First-principles data

- Zr2WMoS8 [P3m1], -1.5% axial strain in the [1-100] direction: GFN1-xTB (tight binding) (remark: doubtful: it relaxed to a cell whose proportions differ from the given one's by over 8%) volume 19 Å³/atom
- LaCu2 [P6/mmm], at a pressure of 3 GPa: DFT (PBE) volume 20 Å³/atom [expt.: LaCu2 (P6/mmm) at ambient pressure: volume 20.81 Å³/atom (diffraction)]
- WSe3 [P-42_1m], +1.6% (001) biaxial strain: MACE-MPA-0+D3(BJ) (machine-learned potential) (remark: doubtful: it relaxed to a cell whose proportions differ from the given one's by over 8%) volume 30 Å³/atom
- ordered W0.5Mo0.5C [Pmm2]: DFT (PBEsol) volume 10 Å³/atom
- Ba3SnS4 [Pm-3m]: optB88-vdW volume 32 Å³/atom
- ε-Ti2N, -1% (001) biaxial strain: GFN1-xTB (tight binding) volume 12 Å³/atom [expt.: unstrained Ti2N (P42/mnm): volume 12.37 Å³/atom (diffraction)]
- In2AlP2Sb [P3m1]: DFT (PBEsol) volume 26 Å³/atom
- beta-Nb2N, +2.4% (0001) biaxial strain: DFT (PBEsol) volume 14 Å³/atom
- zinc-blende GaAs, +1% axial strain in the [111] direction: r2SCAN meta-GGA volume 23 Å³/atom [expt.: unstrained GaAs (F-43m): volume 22.59 Å³/atom (diffraction)]
- cubic SrTiO3 [Pm-3m], -1.5% uniaxial strain along [111]: DFT-LDA volume 11 Å³/atom [expt.: unstrained SrTiO3 (Pm-3m): volume 11.85 Å³/atom (diffraction)]
- ordered Ge0.4Si0.6 [Imm2], -0.5% axial strain in the [001] direction: PET-OMat-S (machine-learned potential) volume 22 Å³/atom
- SnSi2O6 [C2], -0.5% axial strain in the [100] direction: rigid-ion Morse (force field) (remark: doubtful: it relaxed to a cell whose proportions differ from the given one's by over 8%) volume 15 Å³/atom
- GdCuPb [P63/mmc]: SevenNet-l3i5 (machine-learned potential) volume 23 Å³/atom
- Si2CGe [Cm]: DFT (PBEsol) volume 15 Å³/atom
- Cu3Al5 [Pmm2], -0.75% axial strain in the [001] direction: DFT (PBE) volume 14 Å³/atom
- CoRuGeSi [P4mm], -3% (110) biaxial strain: MACE-MPA-0 (machine-learned potential) volume 13 Å³/atom
- NbSiC2 [P63mc]: SevenNet-l3i5 (machine-learned potential) volume 12 Å³/atom
- PrNi2B2C [I4/mmm], +2.4% (110) biaxial strain: SevenNet-0 (machine-learned potential) volume 12 Å³/atom
- SrPt2As2 [P4/nmm], +0.75% axial strain in the [100] direction: PET-MAD-S 1.6 (machine-learned potential) volume 20 Å³/atom
- InScMn2O6 [P-3m1], alternating spin-up and spin-down (0001) planes: DFT (PBEsol) volume 11 Å³/atom
- In2SeS [R3m], +0.75% uniaxial strain along [0001]: PET-OMat-S+D3(BJ) (machine-learned potential) volume 28 Å³/atom
- Sc2LuAlO6 [P-6m2], at a pressure of 6 GPa: r2SCAN meta-GGA volume 12 Å³/atom
- ordered Ta0.25Nb0.75C [C2/m]: r2SCAN meta-GGA volume 11 Å³/atom
- defect chalcopyrite HgAl2Te4: DFT (PBE) volume 34 Å³/atom
- Ca2SnZrO6 [Fm-3m]: DFT (PBEsol) volume 13 Å³/atom
- Au2AgSn [Amm2], +3% axial strain in the [001] direction: DFT (PBEsol) volume 18 Å³/atom
- ordered GaTe0.5Se0.5 [P-3m1]: PBE+D3(BJ) volume 27 Å³/atom
- Ti2NbCo9 [Cmmm], +2.4% axial strain in the [100] direction: DFT (PBEsol) volume 11 Å³/atom
- Ta2Nb2Si3Ge [Pm], +1.5% biaxial strain in the (001) plane: PET-OMat-S (machine-learned potential) volume 17 Å³/atom
- ordered PtS0.75Se1.25 [P3m1], -1.2% (0001) biaxial strain: r2SCAN+D3(BJ) volume 20 Å³/atom
- TiWO5 [Pmn21]: PET-OMat-S (machine-learned potential) volume 14 Å³/atom
- Li2Pt [P6/mmm]: DFT (PBE) volume 14 Å³/atom [expt.: volume 13.52 Å³/atom (diffraction)]